Calculated properties

With EAM (force field), we obtain for Ag$_5$CuAu in No. 10 a cell volume per atom of 16.4 Å^3/atom.
With DFT-HSE06, we obtain for SrCa3SiGe in Pm a computed band gap of 0.84 eV.
Calculations on a (100)-oriented surface of YCo$_2$Ge$_2$ in No. 129 (4.0 Å film) with PBEsol+DMFT yield a largest long-lived d-shell local moment in the paramagnetic state of 0.335 Bohr magnetons, an instantaneous d-shell moment (maximum over sites) of 1.469 Bohr magnetons and a m*/m$_{band}$ of 1.468.
Calculations on a (10$\bar{1}$0)-oriented surface of WCr$_2$ in No. 194 (8.2 Å film) with r2SCAN+rVV10 yield an electronic density of states near the Fermi level (within about 0.2 eV) of 1.023 states/eV per atom.
With DFT-r2SCAN, we obtain for the (11-20) surface of AuAg4In in P3m1 (8.9 Å film) a surface energy per unit area of 0.78 J m-2.
With DFT-HSE06, we obtain for neutral H$_\text{i}$ in RaGa$_2$SiSe$_6$ in No. 1 (30-atom cell) a computed energy gap between occupied and unoccupied states of 1.414 eV, a net μ$_{spin}$ per cell of 1 Bohr magnetons and a highest spin moment of any atom of 0.337 Bohr magnetons.
With DFT-r2SCAN, we obtain for Mo substituting for V (site 2 of 3) in V5S8 in C2/m (1 in 10) (remark: doubtful: the cells may be in different spin or electronic states, so their differences needn't come from the stated change) a ΔE$_{sub}$ of 0.35 eV.
With DFT-r2SCAN, we obtain for Ga$_\text{B}$ in Sc$_2$Rh$_5$B$_2$Si in No. 127 (1 in 8) a lattice constant a of 9.130 angstrom, a c of 3.159 angstrom, a ⟨d$_{NN}$⟩ (dopant site, 6-fold coordination) of 2.400 angstrom and an atomic volume change ΔΩ/Ω$_0$ of 2.272 %.
With HISS, we obtain for KCr$_3$O$_8$ in No. 2 a computed largest gap near E$_F$ of 3.753 eV, a computed energy gap between occupied and unoccupied states of 3.753 eV and a highest spin moment of any atom of 2.559 Bohr magnetons.
With DFT-HSE06, we obtain for La$_3$CuSiS$_7$ in No. 173 a computed largest gap near E$_F$ of 2.689 eV and a computed energy gap between occupied and unoccupied states of 2.689 eV.
Calculations on Hf$_4$W$_2$Al$_5$Sn in No. 10 (far pair) with mBEEF (remark: doubtful: it includes the strain energy of another functional's geometry) yield an energy of the pair relative to the two isolated defects of 0.172 eV.
Calculations on a (010)-oriented surface of Ba$_2$TiS$_3$Se in No. 71 (12.2 Å film) with DFT-HSE06 yield a computed band gap of 0.81 eV.
With rVV10, we obtain for neutral Va$_\text{Sb}$ (site 1 of 2) in VSb$_2$Se$_4$ in No. 12 (28-atom cell, from the pure elements) (remark: doubtful: it relaxed to a cell whose proportions differ from the given one's by over 8%) an energy of formation of -0.16 eV.
Calculations on Sb$_\text{Se}$ in 2H-TaSe$_2$ in No. 194 (6.25% Sb) with rVV10 (remark: doubtful: the cells may differ in a second way, such as a distortion that only some of them made, so their differences needn't come from the stated change) yield an electronic density of states near the Fermi level (within about 0.4 eV) of 0.703 states/eV per atom.
Calculations on a (110)-oriented surface of BaGeP$_2$ in No. 122 (20.3 Å film) with r2SCAN+SOC yield a computed E$_g$ (direct) of 1.394 eV.
As measured, undoped MgWO4 (wolframite, monoclinic, P2/c) has a band gap of 4.06 eV. With PBE0@PBE, we obtain for Te$_\text{W}$ in wolframite-type MgWO$_4$ in No. 13 (1 in 4) a computed largest gap near E$_F$ of 5.591 eV and a computed energy gap between occupied and unoccupied states of 5.591 eV.
With HISS, we obtain for a (11$\bar{2}$0)-oriented surface of BaReF$_6$ in No. 166 (3.7 Å film) an electron affinity of 2.48 eV.
Calculations on the (110) surface of Fe4PtNi in Pmmm (6.2 Å film) with PET-OMat-S (machine-learned potential) yield a surface energy per unit area of 1.95 J m-2.
With SevenNet-0 (machine-learned potential), we obtain for neutral O$_\text{i}$ in Pt$_5$S$_5$Se$_4$Te in No. 156 (45-atom cell, from the pure elements) (remark: doubtful: it includes the strain energy of another functional's geometry) an energy of formation of -0.94 eV.
Calculations on ordered Sc$_{1.5}$Al$_{0.5}$N in No. 194 with r2SCAN+rVV10 yield an electronic density of states near the Fermi level (within about 0.4 eV) of 0.325 states/eV per atom.
With DFT-r2SCAN, we obtain for a (11$\bar{2}$0)-oriented surface of Pt$_3$Cu$_4$ in No. 160 (5.3 Å film) a computed band gap of 0.00 eV.
Calculations on the (100) surface of AuSnBi2 in Pmmn (7.8 Å film) with DFT-PBEsol yield a workfunction of 4.18 eV.
With DFT-r2SCAN, we obtain for Co2AuCuSn4 in P-3m1 an electronic density of states near the Fermi level (within about 0.2 eV) of 0.565 states/eV per atom.
With optB88-vdW, we obtain for a (100)-oriented surface of LaPdGa$_2$Si in No. 44 (12.5 Å film) an electronic density of states near the Fermi level (within about 0.2 eV) of 0.407 states/eV per atom.